Calculated properties

crystal; symmetry; case; method; remark; formation energy from the elements [eV atom⁻¹]; measured
Pb5SnS5Se; Pm, #6; -; r2SCAN; -; -0.63; -
strontium palladium nickel silicide (SrPdNiSi5); Imm2, #44; -; r2SCAN; -; -0.21; -
Hf-Ti-Nb-Pb compound HfTiNbPb; P4mm, #99; -; r2SCAN+SOC; -; -0.14; -
strontium cadmium hydride (Sr2CdH6); P-3m1, #164; -; PBEsol; -; -0.34; -
Mg2HfTiIr2Zn2; P-4m2; -; SevenNet-0 (machine-learned potential); -; -0.51; -
titanium vanadium nitride (TiV2N); P4/nmm, #129; -; r2SCAN; -; -1.00; -
vanadium gallium nitride (V3GaN); Cmcm, #63; -; MACE-MPA-0 (machine-learned potential); -; -0.70; -
Ba2CdSe2F2; P-4m2; -; HSE06; -; -2.61; -
PdNi2Cu2In; P3m1; -; LDA; -; -0.06; -
Nb3Ni2Si3Ge; Cm; -; r2SCAN; -; -0.50; -
Si4NbC3N2; R-3m, #166; -; SevenNet-0 (machine-learned potential); -; -0.09; -
mercury zinc selenide (HgZnSe2); Ima2, #46; -; PBEsol; -; -0.41; -
Ti-Ir-Pt compound Ti6IrPt; Pm-3, #200; -; LDA; doubtful: it includes the strain energy of another functional's geometry; -0.64; -
ZrI2; R3m; -; LDA; doubtful: it includes the strain energy of another functional's geometry; -1.55; ZrI2 (phase not stated): formation enthalpy -259.41 kJ/mol (298 K)
NiAs-type PtSb; P63/mmc; -; r2SCAN; -; -0.43; formation enthalpy -105 kJ/mol (298.15 K, direct synthesis calorimetry)
Nb2TiSiC4; P3m1; -; r2SCAN+SOC; -; -0.14; -
lanthanum iridium platinum silicide (LaIrPtSi2); P4/nmm, #129; -; SevenNet-l3i5 (machine-learned potential); -; -1.11; -
Zn5STe4; I-4, #82; -; LDA; -; -0.48; -
Ba-Pd-Ag-Ga compound Ba2PdAg3Ga4; P-4m2, #115; -; WC; doubtful: it includes the strain energy of another functional's geometry; -0.40; -
MgIr2O6; P-421m; -; N12; -; -1.08; -
sodium calcium bromide (Na2CaBr4); I4/mmm, #139; -; PBEsol; -; -1.75; -
TiSn2Te6; R-3; -; MACE-MPA-0 (machine-learned potential); doubtful: it includes the strain energy of another functional's geometry; -0.32; -
tungsten sulfide (WS3); P-421m, #113; -; r2SCAN; doubtful: it includes the strain energy of another functional's geometry; -0.05; -
NaCaLuH6; P-6; -; PBEsol+D3(BJ); doubtful: it includes the strain energy of another functional's geometry; -0.70; -
VPtS3Se; P3m1, #156; ferromagnetic order; rev-vdW-DF2; -; -0.64; -
magnesiocoulsonite (MgV2O4); -; -; LAK; "not the ground state; doubtful: it includes the strain energy of another functional's geometry"; -2.86; -
Lu-Ru-Al compound Lu3Ru2Al; P4/mmm, #123; -; PET-OMAD-S (machine-learned potential); -; -0.44; -
cadmium aluminum gallium telluride (Cd2Al3GaTe8); C2, #5; -; PBEsol; -; -0.38; -
Li2CsICl2; I-42m, #121; -; PBEsol; -; -1.76; -
RbKPb2Sb2; P3m1; -; PET-MAD-S 1.6 (machine-learned potential); -; -0.47; -
Sc-Ni-Ga compound ScNiGa5; P4/mmm, #123; -; mBEEF; -; -0.52; -
Au5Sn; R32; -; SCAN; doubtful: it includes the strain energy of another functional's geometry; -0.01; formation enthalpy -34.8 kJ/mol (ζ′, hcp)